Simulation summary

- MgCdHg2Se4 (I-42m, No. 121): evGW0@r2SCAN calculated minimum direct energy gap 0.995 eV
- Lu4Te3SeS3 (C2, No. 5): hybrid DFT (HSE06) calculated minimum direct energy gap 2.132 eV
- K2CaCdBiSb (I2_12_12_1, No. 24): PBE0 calculated minimum direct energy gap 1.568 eV
- CsRb2InBr4 (P2/m, No. 10): PET-MAD-S 1.6 (machine-learned potential) (remark: without LO-TO splitting) highest-frequency Γ mode without LO–TO splitting 102 cm⁻¹
- Y2GaAg (Fm-3m, No. 225): WC volume 22.7 Å³ per atom
- YCd2NbO6 (R3): GAM (remark: doubtful: it includes the strain energy of another functional's geometry) formation energy per atom -1.96 eV atom⁻¹
- CaPdAg4 (F-43m, No. 216): SevenNet-l3i5 (machine-learned potential) arithmetic mean of the Voigt and Reuss shear moduli 25.38 GPa, E_VRH 68.25 GPa, elastic constant C11 99.95 GPa, elastic constant C12 59.64 GPa, elastic constant C44 29.62 GPa, νH 0.344
- Au3In (Pmmn, No. 59), +0.75% (001) biaxial strain: MACE-MPA-0 (machine-learned potential) volume 19.1 Å³ per atom [experimental value: unstrained Au3In (Pmmn): volume = 17.98 Å³/atom (diffraction)]